Calculated properties

Compound	Space group	Method	Remark	Energy of formation [eV/atom]	expt.
GeH	P4<sub>2</sub>/mmc, No. 131	PBE	-	0.55	-
GePbCSn	Pmm2	PET-OMat-S (machine-learned potential)	-	0.77	-
Hf<sub>3</sub>S<sub>4</sub>Se<sub>2</sub>	P3m1, No. 156	vdW-DF-cx	doubtful: it includes the strain energy of another functional's geometry	-1.61	-
Nb<sub>2</sub>Mo<sub>2</sub>CO<sub>3</sub>	P3m1, No. 156	PBEsol	-	-1.06	-
Al<sub>3</sub>GaSe<sub>6</sub>	R3, No. 146	LDA	doubtful: it includes the strain energy of another functional's geometry	-0.71	-
BaSnNCl	R3m, No. 160	PBEsol	-	-0.82	-
Ge<sub>5</sub>Si<sub>3</sub>	P3m1, No. 156	LAK	doubtful: it includes the strain energy of another functional's geometry	0.04	-
Rh<sub>3</sub>Cu<sub>3</sub>Sn<sub>2</sub>	R-3m, No. 166	revPBE	doubtful: it includes the strain energy of another functional's geometry	-0.06	-
Ba<sub>2</sub>LaTaO<sub>6</sub>	R-3, No. 148	SevenNet-l3i5 (machine-learned potential)	-	-3.10	-
BaSi2	P6/mmm	PBEsol	-	-0.41	BaSi2 (Pnma): formation enthalpy = -0.484 eV/atom (powder, Knudsen effusion vapour pressures)
GeSiCSn	P3m1, No. 156	LDA	doubtful: it includes the strain energy of another functional's geometry	0.41	-
CsCl-type CaPd	Pm-3m	PBEsol	-	-0.61	-
ZrZn<sub>3</sub>	Fm-3m, No. 225	PBEsol	doubtful: it includes the strain energy of another functional's geometry	-0.16	-
MgZn<sub>3</sub>O<sub>4</sub>	Cm, No. 8	SCAN	doubtful: it includes the strain energy of another functional's geometry	-1.99	-
Na<sub>2</sub>Cu<sub>2</sub>SeTe	P4mm, No. 99	WC	-	-0.52	-
Ta<sub>2</sub>SiGe	Pmmm, No. 47	PBE	-	-0.13	-
Sc<sub>2</sub>BN<sub>3</sub>	P3m1, No. 156	PET-OMat-S (machine-learned potential)	-	-1.00	-
Ag<sub>2</sub>Li<sub>3</sub>Cl<sub>4</sub>Br	R3m, No. 160	PBEsol	-	-1.30	-
Zr<sub>3</sub>Se	P6<sub>3</sub>22, No. 182	PBEsol	-	-0.41	-
Nb6AlP	Pm-3	PBE	doubtful: it includes the strain energy of another functional's geometry	-0.32	-
CaCdZnS<sub>3</sub>	P3m1, No. 156	LDA	doubtful: it includes the strain energy of another functional's geometry	-1.09	-
Pb<sub>2</sub>ScNbO<sub>6</sub>	Amm2, No. 38	PBEsol	-	-2.35	-
Y3ScP4	Pm-3m	PET-MAD-S 1.6 (machine-learned potential)	-	-1.81	-
Bi5Sb3Se12	Pm	PBE+D3(BJ)	-	-0.34	-
CoNi3GeSi3	Pm	PBE	-	-0.46	-
WMoTe4	P-6m2	rev-vdW-DF2	-	-0.15	-
ZrNb<sub>2</sub>MoN<sub>4</sub>	P2/m, No. 10	PBEsol	-	-1.15	-
LiNbO3-type MgSiO<sub>3</sub>	-	MACE-MPA-0 (machine-learned potential)	-	-2.73	MgSiO3 (α1): formation enthalpy = -1548.9 kJ/mol (298 K)
TaSbO<sub>5</sub>	P2/m, No. 10	PBEsol	-	-2.04	-
HfSiS	P4/nmm, No. 129	PBE	doubtful: it includes the strain energy of another functional's geometry	-1.14	-
ScNaInHg	P4/nmm, No. 129	PET-OMat-S (machine-learned potential)	-	-0.25	-
spinel MgGa2O4	Fd-3m	PBEsol	-	-2.21	-